Calculated properties

| Formula | Space group | Case | Functional | Remark | Highest zone-center phonon frequency [cm⁻¹] | measured |
|---|---|---|---|---|---|---|
| Mo2IrCu | Pmm2 | - | PET-OMat-S (machine-learned potential) | without LO-TO splitting | 238 | - |
| TaMo3N4 | P-6m2 | - | GGA-PBEsol | without LO-TO splitting | 634 | - |
| WNbC | R3m | - | GGA-PBEsol | without LO-TO splitting | 680 | - |
| MgCdTe2 | R3m | - | GGA-PBEsol | without LO-TO splitting | 249 | - |
| arsenopyrite iron arsenic sulfide | - | - | PET-OMAD-S (machine-learned potential) | without LO-TO splitting | 460 | - |
| KTaO3 (potassium tantalate) | Pm-3m | -0.75% biaxial strain in the (001) plane | GGA-PBEsol | without LO-TO splitting | 560 | unstrained KTaO3 (Pm-3m): highest zone-centre phonon = 543 cm⁻¹ (powder, 300 K, infrared reflectivity) |
| B3N2P | I-4m2 | - | PET-MAD-S 1.6 (machine-learned potential) | without LO-TO splitting | 1051 | - |
| CaZn2P2 | P-3m1 | at 5 GPa | GGA-PBEsol | without LO-TO splitting | 322 | - |
| RuWMo2 | Fm-3m | - | GGA-PBE | without LO-TO splitting | 171 | - |
| MoW2 | I4/mmm | - | r²SCAN | without LO-TO splitting | 257 | - |
| InGa2AlP4 | I-42m | - | GGA-PBEsol | without LO-TO splitting | 445 | - |
| rock-salt potassium bromide | - | - | GGA-PBEsol | without LO-TO splitting | 112 | KBr (Fm-3m): highest zone-centre phonon = 115 cm⁻¹ (film, far-infrared transmission) |
| Al3N2P | P3m1 | - | GGA-PBEsol | without LO-TO splitting | 691 | - |
| cubic boron arsenide | F-43m | -2.4% biaxial strain in the (111) plane | GGA-PBEsol | without LO-TO splitting | 733 | unstrained BAs (zinc blende, F-43m): highest zone-centre phonon = 698 cm⁻¹ (single crystal, 294 K, Raman spectroscopy) |
| Hg2ZnTe3 | I-4m2 | - | PET-OMAD-S (machine-learned potential) | without LO-TO splitting | 172 | - |
| Mo3Ir | Pm-3n | on the lattice of Nb3Ir | GGA-PBEsol | without LO-TO splitting | 204 | - |
| NaNbS2 | P63/mmc | -0.5% uniaxial strain along [0001] | GGA-PBEsol | without LO-TO splitting | 420 | - |
| perovskite-type LaRh3B | - | - | PET-OMAD-S (machine-learned potential) | without LO-TO splitting | 451 | - |
| HgZnSeTe | Pmm2 | - | GGA-PBEsol | without LO-TO splitting | 185 | - |
| 2H-zinc sulfide | - | +1% uniaxial strain along [0001], other dimensions held | Stillinger-Weber (force field) | without LO-TO splitting | 470 | unstrained ZnS (F-43m): highest zone-centre phonon = 277 cm⁻¹ (Raman scattering at room temperature) |
| RuSe2 | Pa-3 | at 3 GPa | PET-OMAD-S (machine-learned potential) | without LO-TO splitting | 282 | - |
| HgMgSe2 | R3m | - | GGA-PBEsol | without LO-TO splitting | 270 | - |
| β-lithium antimonide | - | -1.6% biaxial strain in the (001) plane | GGA-PBEsol | without LO-TO splitting | 351 | - |
| Cu2O | Pn-3m | +1.5% uniaxial strain along [001], other dimensions held | GGA-PBEsol | without LO-TO splitting | 641 | unstrained Cu2O (cuprite, Pn-3m): highest zone-centre phonon = 605 cm⁻¹ (single crystal, infrared reflectance with Kramers-Kronig transformation) |
| PbSnSe2 | R-3m | - | GGA-PBEsol | without LO-TO splitting | 142 | - |
| HfV2NbN4 | P-6m2 | - | GGA-PBEsol | without LO-TO splitting | 689 | - |
| half-Heusler hafnium nickel tin | F-43m | - | GGA-PBEsol | without LO-TO splitting | 230 | - |
| GaP (gallium phosphide) | - | - | GGA-PBEsol | without LO-TO splitting | 357 | highest zone-centre phonon = 367 cm⁻¹ (zinc blende, Raman spectroscopy) |
| rock-salt BaS | Fm-3m | - | GGA-PBEsol | without LO-TO splitting | 147 | highest zone-centre phonon = 150 cm⁻¹ (infrared reflection TO mode) |
| Li2AuGa | F-43m | - | GGA-PBEsol | without LO-TO splitting | 401 | - |
| diamond cubic Si | Fd-3m | at 2 GPa | GGA-PBEsol | without LO-TO splitting | 520 | Si (diamond, Fd-3m) at ambient pressure: highest zone-centre phonon = 520.2 cm⁻¹ (single crystal, 298 K, Raman scattering) |
| 2H-silicon carbide | P63mc | -2.25% biaxial strain in the (10-10) plane | GGA-PBE | without LO-TO splitting | 873 | unstrained SiC (3-layer polytype, F-43m): highest zone-centre phonon = 795 cm⁻¹ (Raman) |